First-principles data

crystal & space group & system & lab value & functional & remark & result \\
\hline
monoclinic Si6C5Ge & Cm & - & - & PBE & doubtful & D(E) averaged from about 0.4 eV below to about 0.4 eV above E_F 0.103 states/eV per atom \\
Nb2TiVO8 & Pmmm & - & - & PBEsol & - & D(E) averaged from about 0.4 eV below to about 0.4 eV above E_F 0.502 states/eV per atom; spin polarization ratio near the Fermi energy 45.61 %; maximum spin magnetic moment on a single atom 1.360 μ_B \\
orthorhombic Ni6GeSi5 & Pmm2 & biaxially strained by -3.6% in the (001) plane, cell otherwise fixed & - & PBEsol & - & D(E) averaged from about 0.4 eV below to about 0.4 eV above E_F 0.263 states/eV per atom; average in-plane stress (σ_xx + σ_yy)/2 (tensile > 0) -16.98 GPa \\
orthorhombic FeSn2 (iron distannide) & Fmmm & +2% [001] uniaxial strain & unstrained FeSn2 (I4/mcm): ordered moment 1.7 μB (for Fe, at 5 K) & WC & - & D(E) averaged from about 0.4 eV below to about 0.4 eV above E_F 0.609 states/eV per atom; maximum spin magnetic moment on a single atom 1.882 μ_B \\
rhombohedral Ti6VC2N5 & R3m & biaxially strained by +1.5% in the (0001) plane, cell otherwise fixed & - & PBE & - & D(E) averaged from about 0.4 eV below to about 0.4 eV above E_F 0.407 states/eV per atom \\
delta-MoN & P63mc & - & - & PBE & - & D(E) averaged from about 0.4 eV below to about 0.4 eV above E_F 0.406 states/eV per atom \\
cubic MnTe2 (manganese ditelluride) & Pa-3 & - & ordered moment 5 μB (cubic, for Mn, 4.2 K) & LDA & - & D(E) averaged from about 0.4 eV below to about 0.4 eV above E_F 0.916 states/eV per atom; spin polarization ratio near the Fermi energy -81.92 %; maximum spin magnetic moment on a single atom 1.102 μ_B \\
monoclinic Ni3Au4 intermetallic & Cm & treated as non-magnetic & - & LDA & - & D(E) averaged from about 0.4 eV below to about 0.4 eV above E_F 1.344 states/eV per atom \\